[optB88-vdW] AuAlTe2 (space group I-42d): cell volume per atom = 31 Å³/atom
[r2SCAN] Cd5PbS4Se2 (space group P3m1): harmonic mean of the directional hole effective masses = 0.489 m_e
[PBEsol] Au2SiS3 (space group Cmc2_1): electron effective mass = 0.40 m_e
[PBEsol] Ru3Zn (space group I4/mmm): elastic constant C13 = 206.7 GPa, elastic constant C33 = 394.1 GPa, elastic constant C44 = 135.0 GPa, unscreened plasma energy averaged over polarisation directions = 6.004 eV, ωp (basal plane) = 6.858 eV, direction-averaged ρλ = 6.430 10⁻¹⁶ Ω m²
[rev-vdW-DF2] Nb2O5 (space group Pmmn): cell volume per atom = 14 Å³/atom [experiment: Nb2O5 (C2/c): volume 11.91 Å³/atom (diffraction)]
[TASK] Sr2ScSbO6 (space group C2/m): electron effective mass = 0.57 m_e
[PBEsol] GaAl5 (space group P-6m2): ΔHf = 0.0 eV per atom
[r2SCAN] ordered Mg0.75Cd0.25Te (space group P-43m), 1 GPa (remark: without LO-TO splitting): highest phonon wavenumber at q = 0 (without LO–TO splitting) = 278 cm^-1
[PBEsol] CdZn6S7 (space group R3m), +3.6% shear strain between [11-20] and [0001]: strain energy = 2.122 meV/atom, shearing stress = 0.945 GPa
[r2SCAN] ZrSiC2 (space group P6_3mc): electron effective mass = 0.25 m_e
[LDA] YSc2InN4 (space group P4/mmm): electron effective mass = 0.16 m_e
[SCAN] LaGaSi2 (space group P-3m1): DOS within ~0.2 eV of EF = 0.393 states/eV per atom
[PBEsol] Cd2Sn2BiAs3 (space group C2): lowest zone-centre optic mode frequency (negative when imaginary) = 31.40 cm^-1
[r2SCAN] LuGaF6 (space group R-3): mass per unit volume = 5.142 g/cm^3, ⟨dNN⟩ = 1.918 Å, cell length a = 5.358 Å, unit-cell edge length c = 13.98 Å, average distance from the Lu site to its 6 nearest neighbors = 2.134 Å
[AM05] YNbSe4 (space group I4_1/a) (remark: doubtful: it includes the strain energy of another functional's geometry): ΔHf = -1.0 eV per atom
[HSE06] Ca2VAsO7 (space group Cm): calculated bandgap = 5.3 eV
[B3LYP] ordered Ga0.4Al0.6P0.2Sb0.8 (space group R3m): cell volume per atom = 28 Å³/atom
[PBEsol] KRbNa2Se2 (space group P4mm): electron effective mass = 0.24 m_e
[SG4] AuZn (space group P4/nmm): DOS within ~0.4 eV of EF = 0.309 states/eV per atom
[DD-r2SCANH] CuAl2AsS2 (space group I-4m2): calculated bandgap = 2.3 eV
[PBEsol] In3Al2Ga2SbAs6 (space group Cm): ΔHf = -0.2 eV per atom
[HSE06] HgO (space group Pmmn): calculated minimum direct band gap = 2.004 eV
[PBEsol] SnPtS3Se (space group C2/m): harmonic mean of the directional hole effective masses = 0.722 m_e, modulus of rigidity (Hill average) = 26.90 GPa, Young's modulus (Voigt–Reuss–Hill average) = 66.75 GPa, Poisson's ratio (Voigt–Reuss–Hill average) = 0.241, longitudinal acoustic velocity (polycrystalline average) = 3.627 km/s
[DD-RSH-CAM] CaZnOTe (space group P6_3mc): calculated minimum direct band gap = 2.837 eV